Task: estimate the HSE06 result for Sr2GaNbO6 (I4/m, no. 87).
Answer: calculated minimum vertical gap between the valence and conduction bands 4.96 eV and calculated band-gap energy (incl. SOC) 4.92 eV
Experimentally, it has a band gap of 3.8 eV (powder, diffuse reflectance).

Q: What does HSE06 give for Tb3DyN4 (Pm-3m, no. 221) (remark: 4f levels left out)?
A: The calculated minimum vertical gap between the valence and conduction bands is 0.81 eV.

Task: estimate the HSE06 result for NH4Sc(NH3)F4 (C2, no. 5).
Answer: calculated minimum vertical gap between the valence and conduction bands 7.68 eV and calculated band-gap energy (incl. SOC) 7.68 eV

Q: What does GW (G₀W₀@r2SCAN) give for Zn3P2S8 (P-4n2, no. 118)?
A: The calculated minimum vertical gap between the valence and conduction bands is 4.12 eV, the quasiparticle renormalization factor Z at the VBM is 0.77, the quasiparticle renormalization factor Z at the CBM is 0.80, the calculated band-gap energy (incl. SOC) is 4.12 eV and the calculated direct gap Eg,dir with spin-orbit coupling included is 4.12 eV.
When it is measured, the band gap is 3.12 eV (optical).

Task: estimate the HSE06 result for AgAlP2S6 (C2).
Answer: calculated minimum vertical gap between the valence and conduction bands 3.17 eV and calculated band-gap energy (incl. SOC) 2.82 eV

Task: estimate the HSE06 result for C12H12CuN2O6S (C2/c, no. 15).
Answer: calculated minimum vertical gap between the valence and conduction bands 3.72 eV

Task: estimate the r2SCAN result for CaSnWO6 (P-31c).
Answer: calculated minimum vertical gap between the valence and conduction bands 3.21 eV and calculated band-gap energy (incl. SOC) 3.08 eV

Task: estimate the r2SCAN+rVV10 result for Ba6Nb5S17 (P1, no. 1).
Answer: calculated minimum vertical gap between the valence and conduction bands 0.25 eV

Q: What does GW (G₀W₀@r2SCAN) give for Sr3GeO (Imma, no. 74)?
A: The calculated minimum vertical gap between the valence and conduction bands is 0.84 eV, the quasiparticle renormalization factor Z at the VBM is 0.72, the quasiparticle renormalization factor Z at the CBM is 0.73, the calculated band-gap energy (incl. SOC) is 0.81 eV and the calculated direct gap Eg,dir with spin-orbit coupling included is 0.81 eV.

Q: What does HSE06 give for Li2CrUS4 (P2/m, no. 10)?
A: The calculated minimum vertical gap between the valence and conduction bands is 1.06 eV.

Q: What does HSE06 give for Ce6Si4S17 (P-1)?
A: The calculated minimum vertical gap between the valence and conduction bands is 3.61 eV.
Experimentally, it has a band gap of 2.56 eV (triclinic).

Task: estimate the HSE06 result for LiEuTiO4 (Pbcm, no. 57).
Answer: calculated minimum vertical gap between the valence and conduction bands 3.07 eV

Q: What does HSE06 give for LiNpClF4 (C2/m, no. 12)?
A: The calculated minimum vertical gap between the valence and conduction bands is 3.62 eV.

Q: What does GW (G₀W₀@r2SCAN) give for BaAu2F8 (I-4, no. 82)?
A: The calculated minimum vertical gap between the valence and conduction bands is 6.78 eV, the quasiparticle renormalization factor Z at the VBM is 0.79, the quasiparticle renormalization factor Z at the CBM is 0.81, the calculated band-gap energy (incl. SOC) is 6.57 eV and the calculated direct gap Eg,dir with spin-orbit coupling included is 6.57 eV.

Task: estimate the HSE06 result for CuGaCr4Se8 (F-43m, no. 216).
Answer: calculated minimum vertical gap between the valence and conduction bands 0.45 eV

Task: estimate the HSE06 result for La2MgH8 (Immm, no. 71).
Answer: calculated minimum vertical gap between the valence and conduction bands 3.08 eV and calculated band-gap energy (incl. SOC) 2.15 eV